[AM05] MnAu₅Al (P4/mmm) (remark: doubtful: it includes the strain energy of another functional's geometry): formation energy = -0.1 eV/atom
[r2SCAN meta-GGA] BeSn₂ZnTe₄ (C2/m), -2% biaxial strain in the (001) plane: density of states within about 0.2 eV of the Fermi level = 0.259 states/eV per atom
[r2SCAN+D3(BJ)] ordered MoSSe₀.₅Te₀.₅ (P3m1), -2% biaxial strain in the (0001) plane: calculated band gap = 0.7 eV
[BEEF-vdW] Ca₄Hf₃RuO₁₂ (P4/mmm) (remark: doubtful: it includes the strain energy of another functional's geometry): formation energy = -2.9 eV/atom
[DFT (PBEsol)] Ti2Al3Co3 (R-3m): volume = 13 Å³/atom
[r2SCAN meta-GGA] Al4SnSiTe2 (I-4), on the lattice of Al4SnSiSe2: hole mass (harmonic mean over directions) = 0.261 m_e
[evGW@r2SCAN] CdZrSi2O7 (C2): calculated smallest direct gap = 6.906 eV
[EV93] anti-ThCr2Si2-type Gd₂BiO₂, +4.5% shear strain between [001] and [100]: net magnetic moment = 2.8 μB/atom
[DFT (PBEsol)] Co4Au5 (I4/mmm), no spin: volume = 14 Å³/atom
[PET-OMat-S+D3(BJ) (machine-learned potential)] RuIn₃ (P4₂/mnm), +3% biaxial strain in the (110) plane: energy relative to the unstrained cell = 19.48 meV/atom, mean in-plane stress, positive in tension = 4.447 GPa
[HSE06 hybrid DFT] Au₇AgCuSn₃ (Imm2), +2.4% uniaxial strain along [010]: calculated band gap = 0.0 eV
[r2SCAN meta-GGA] ZrGeO₄ (zirconium germanate) (P-4m2) (remark: doubtful): formation energy = -2.5 eV/atom
[r2SCAN meta-GGA] MoVSi (Pnma): density = 7.063 g/cm³, mean distance to the nearest neighbour = 2.433 Å, lattice constant a = 6.458 Å, lattice constant b = 3.263 Å, lattice constant c = 7.808 Å, mean distance from the V site to its 4 nearest neighbours = 2.441 Å
[DFT (PBEsol)] CaCdPH (P6₃mc), +2% biaxial strain in the (0001) plane, other dimensions held: energy relative to the unstrained cell = 6.385 meV/atom, mean in-plane stress, positive in tension = 2.763 GPa
[DFT-LDA] Kr (krypton) (Fm-3m), at 4 GPa: median energy of the optical transitions = 12.07 eV
[HSE06 hybrid DFT] MgLaIrGe₂ (F222), F222 order: density of states within about 0.4 eV of the Fermi level = 0.334 states/eV per atom
[PET-MAD-S 1.6 (machine-learned potential)] TaRuAl (Amm2): bulk modulus = 196 GPa
[SCAN+rVV10] B₂Al₅As₄Bi₃ (R3m): volume = 23 Å³/atom
[r2SCAN meta-GGA] Pb₃Sn₃Se₅Te (C2/m): formation energy = -0.5 eV/atom
[DFT (PBEsol)] NiB₄ (R-3m), -0.8% biaxial strain in the (0001) plane: volume = 7 Å³/atom
[PET-OMat-S (machine-learned potential)] WRuCoAl (Pmmm): volume = 14 Å³/atom
[r2SCAN meta-GGA] La₃FeAl₂O₉ (Cmmm), -0.8% uniaxial strain along [010]: lattice constant a = 5.417 Å, lattice constant b = 16.11 Å, lattice constant c = 3.846 Å, density = 6.633 g/cm³, mean distance to the nearest neighbour = 2.038 Å, shortest distance from La to its first shell of neighbours = 2.619 Å
[r2SCAN meta-GGA] Ag₃TlZrS₄ (P-43m), -1% biaxial strain in the (001) plane: mean electron effective mass = 0.66 m_e
[r2SCAN meta-GGA] FeCoPtNi (Pmmm), -1% biaxial strain in the (001) plane: net magnetic moment = 1.5 μB/atom; vs expt.: unstrained Fe0.25Co0.25Ni0.25Pt0.25 (alloy, Fm-3m): saturation moment per atom = 1.464 μB (magnetization isotherm at 50 K)
[LAK] Ta5Nb3 (P4/mmm): density of states within about 0.2 eV of the Fermi level = 1.357 states/eV per atom
[r2SCAN meta-GGA] Ru₃NiGa₂ (P-3m1): density = 10.64 g/cm³, mean distance to the nearest neighbour = 2.533 Å, lattice constant a = 4.189 Å, lattice constant c = 5.151 Å, mean distance from the Ru site to its 14 nearest neighbours = 2.739 Å
[DFT (PBEsol)] LaMoN₃ (P2₁/m), -1% biaxial strain in the (001) plane: mean electron effective mass = 0.78 m_e
[r2SCAN+D4] BiOF (bismuth oxyfluoride) (R-3m) (remark: doubtful): hole mass (harmonic mean over directions) = 1.671 m_e
[r2SCAN+SOC] Ca₂IrO₄ (I4/mmm): density of states within about 0.2 eV of the Fermi level = 0.351 states/eV per atom
[r2SCAN meta-GGA] RuCu3Al6 (P3m1): elastic constant C33 = 298.8 GPa, elastic constant C44 = 78.27 GPa, Poisson's ratio (Hill average) = 0.224, longitudinal speed of sound in a polycrystal = 6.870 km/s, transverse speed of sound in a polycrystal = 4.095 km/s, elastic Debye temperature = 549.1 K
[HSE06 hybrid DFT] Sr₂Ge₃Se₈ (C2/m): calculated smallest direct gap = 0.615 eV
[DFT (PBEsol)] La₄Ag₂PbGa (R-3m), +3.6% uniaxial strain along [11-20]: volume = 28 Å³/atom